Calculated properties

At the PBE level, the Sc_Hf⁰ defect in ScHf₂C₃ in P3̄m1, No. 164 (24-atom simulation cell) shows a density of states N(E) averaged over approximately E_F ± 0.4 eV of 0.373 states/eV per atom.
According to PBEsol, the P_Ge defect in Ge₂SiC in P4̄m2, No. 115 (substitution level 1/16) has a density of states N(E) averaged over approximately E_F ± 0.4 eV of 0.131 states/eV per atom.
According to PBE, the (100) surface of HfTiC in Cmmm (7.1 Å film) has a workfunction of 3.40 eV.
At the LDA level, the Agᵢ⁰ defect in monoclinic Ag₂CO₃ (36 atoms per supercell, pure elements as reference) (remark: doubtful: it includes the strain energy of another functional's geometry) shows a ΔE_f of 2.12 eV.
At the r2SCAN level, the (010) facet of SnSi₅ in Imm2, No. 44 (17.8-Å-thick slab passivated with hydrogen) shows a slab thickness between the outermost non-H nuclei of 16.10 Å and a minimum interatomic distance excluding H atoms of 2.344 Å.
According to PBEsol, Ba3In2O6 in I4/mmm has a length of lattice vector a of 4.188 Å, a length of lattice vector c of 21.42 Å, a ρ_calc of 6.519 g cm⁻³, a mean nearest-neighbor separation of 2.241 Å and a min. internuclear distance of 2.081 Å. When it is measured, a = 4.192, c = 21.689 Å (diffraction).
At the PBE level, a (010) film of Ba2AlAs (about 8 Å thick (on the ordered crystal's own axes), with Sn for the outermost Al) shows a mean nearest-neighbor separation of 3.080 Å, a distance between the outermost atomic planes of 5.898 Å and a substituent–host NN distance in the slab of 2.764 Å.
According to r2SCAN, the (010) facet of HfTiO₄ in P2₁2₁2, No. 18 (5.1 Å thick film) has a surface energy γ of 1.31 J m⁻².
At the optB88-vdW level, the C_As defect (site 2 of 5) in In₆PAs₅ in P3m1, No. 156 (substitution level 1/20) (remark: doubtful: it includes the strain energy of another functional's geometry) shows a substitution energy E_sub of 3.16 eV.
According to LDA, an isolated sheet of ZrSnSeS₃ has a workfunction of 6.21 eV.
At the PET-OMAD-S (machine-learned potential) level, the (112̄0) facet of AlBN₂ in R3m, No. 160 (8.6 Å thick film) shows a surface energy γ of 1.26 J m⁻².
At the MACE-MPA-0 (machine-learned potential) level, CsZnBAsPO₈ in P1, No. 1 shows an atomic volume of 15.9 Å³/atom.